| Compound | Space group | Case | Functional | Remark | Result | lab value |
|---|---|---|---|---|---|---|
| tetragonal Zn₅Se₂Te₃ | I4̄m2 | - | r2SCAN | - | CBM effective mass 0.12 m_e | - |
| orthorhombic Ta₃MoW₄ | Cmmm | - | PBEsol | without LO-TO splitting | highest-frequency Γ mode without LO–TO splitting 230 cm⁻¹ | - |
| cubic SrF2 | Fm-3m | +1.5% shear strain between [001] and [110] | PBEsol | without LO-TO splitting | highest-frequency Γ mode without LO–TO splitting 287 cm⁻¹ | unstrained SrF2 (fluorite, Fm-3m): highest zone-centre phonon 383 cm⁻¹ (300 K) |
| SrZrBi2O8 | C2/m | - | PBE0+SOC | - | average volume per atom 14.3 Å³/atom | - |
| AgAuBr2Cl2 | P-1 | - | r2SCAN+D3(BJ) | - | calculated direct band gap 0.554 eV | - |
| ZrWCoSi2 | I-4m2 | - | r2SCAN | - | lattice parameter a 3.743 Å; lattice constant c 10.87 Å; volumetric mass density 8.509 g/cm³; mean nearest-neighbour distance 2.477 Å; shortest Zr–X distance (X in the first shell) 2.888 Å; longest center-to-vertex distance in the Zr coordination polyhedron 2.888 Å | - |
| monoclinic MoNbW₂C₂ | Pm | - | PBEsol | - | softest optical mode frequency at q = 0 (negative if unstable) 137.4 cm⁻¹; electron-phonon coupling constant λ 0.380; 300 K electron mean free path 8.158 nm | - |
| orthorhombic Hf₃WCN₃ | Amm2 | - | rev-vdW-DF2 | doubtful: it includes the strain energy of another functional's geometry | formation enthalpy -1.44 eV per atom | - |
| tetragonal NaAgMgSiTe₄ | I4̄ | - | r2SCAN | without LO-TO splitting | highest-frequency Γ mode without LO–TO splitting 350 cm⁻¹ | - |
| rhombohedral La₂SbTe | R3̄m | - | PBEsol | - | (ρλ)_avg over directions 20.77 10⁻¹⁶ Ω m²; basal-plane ρλ 21.05 10⁻¹⁶ Ω m²; ρλ along the c-axis 20.24 10⁻¹⁶ Ω m²; ν_VRH 0.281; polycrystalline longitudinal elastic wave velocity vl 3.893 km s⁻¹; transverse wave speed cT in a polycrystalline solid 2.148 km s⁻¹ | - |
| cubic calcium fluoride (CaF₂) | Fm3̄m | -2% [110] uniaxial strain | TASK | - | calculated band gap 10.51 eV | unstrained CaF2 (Fm-3m): band gap 12.6 eV |
| monoclinic SnMoS₄ | Cm | +3% (100) biaxial strain | r2SCAN+rVV10 | doubtful: this method may have relaxed the cell to another structure than the given one; without LO-TO splitting | highest-frequency Γ mode without LO–TO splitting 378 cm⁻¹ | - |
| GdOF | P4/nmm | - | r2SCAN | without LO-TO splitting | highest-frequency Γ mode without LO–TO splitting 530 cm⁻¹ | - |
| cubic Rb₂HfBr₆ | Fm3̄m | - | PET-MAD-S 1.6 (machine-learned potential) | - | G_VRH 6.93 GPa; Hill-averaged Young's modulus 17.72 GPa; elastic stiffness c11 19.17 GPa; elastic stiffness c12 10.32 GPa; elastic stiffness c44 9.37 GPa; ν_VRH 0.277 | - |
| r-boron nitride | - | -1% [112̄0] uniaxial strain | rev-vdW-DF2 | - | calculated direct band gap 4.668 eV | BN (hexagonal (h-BN), P63/mmc): smallest direct gap 6.45 eV (film, doped, 300 K, photocurrent excitation spectroscopy) |
| ZrSc7Bi4 | I-42m | - | HSE06 | - | calculated band gap 0.00 eV | - |
| tetragonal Cu₂Co₂PtNi | P4/mmm | - | HSE06 | - | N(E) within ~0.2 eV of EF 0.332 states/eV per atom; degree of spin polarisation around EF -30.65 %; largest local magnetic moment (spin contribution) 2.350 μ_B | - |
| ZnIn2ZrN4 | I-4 | - | PBEsol | - | softest optical mode frequency at q = 0 (negative if unstable) 127.1 cm⁻¹; average electronic part of the relative permittivity 7.335; polarization-averaged long-wavelength refractive index 2.708 | - |
| Ga7N3Sb2As2 | P1 | - | optB88-vdW | doubtful: it includes the strain energy of another functional's geometry | alloy formation enthalpy from the R3 parent compounds Ga₇N₃As₄ and Ga₇N₃Sb₄ 16.56 meV/atom | - |
| monoclinic LaAlSeS | Pm | - | PET-OMat-S (machine-learned potential) | - | formation enthalpy -1.39 eV per atom | - |
| half-Heusler TiIrSb | - | - | AM05 | - | calculated direct band gap 1.736 eV | smallest direct gap 2.4 eV (powder, diffuse reflectance) |
| hexagonal Ta₂WN₃ | P6̄2c | - | HSE06 | - | calculated band gap 0.00 eV | - |
| rhombohedral MnIrBr₆ | R3̄ | - | MS1 | - | N(E) within ~0.4 eV of EF 0.672 states/eV per atom; largest local magnetic moment (spin contribution) 4.385 μ_B | - |
| trigonal Ba₃STe₂ | P3̄m1 | - | GW (G0W0@LDA) | - | calculated direct band gap 2.891 eV | - |
| cubic titanium trialuminide | - | +1% uniaxial deformation along [110], cell otherwise fixed | HSE06 | - | N(E) within ~0.2 eV of EF 0.497 states/eV per atom; avg. Fermi velocity vF 5.807 10⁵ m/s; strain energy 0.992 meV/atom; tension-positive uniaxial stress 2.064 GPa | - |
| tetragonal Cu₄MnSe₄ | I4̄2m | at 8 GPa | N12 | - | average volume per atom 17.1 Å³/atom | - |
| hexagonal HfNi₆Sn | P6̄m2 | - | MACE-MPA-0 (machine-learned potential) | - | softest optical mode frequency at q = 0 (negative if unstable) 81.17 cm⁻¹ | - |
| rhombohedral In₃GaN₄ | R3m | - | HISS | - | calculated band gap 1.50 eV | - |
| hexagonal Rb₂Ga₂SiGe | P6̄m2 | biaxially strained by +3% in the (0001) plane, cell otherwise fixed | BEEF-vdW | - | softest optical mode frequency at q = 0 (negative if unstable) 46.60 cm⁻¹ | - |
| trigonal LiNaAg₂Se₂ | P3̄m1 | - | r2SCAN | - | average volume per atom 20.5 Å³/atom | - |
| monoclinic Sn₂S₃Se | Pm | - | r2SCAN+rVV10 | - | average volume per atom 23.9 Å³/atom | - |
| tetragonal zinc aluminum telluride (ZnAl₂Te₄) | P4̄2m | - | PBEsol | without LO-TO splitting | highest-frequency Γ mode without LO–TO splitting 352 cm⁻¹ | - |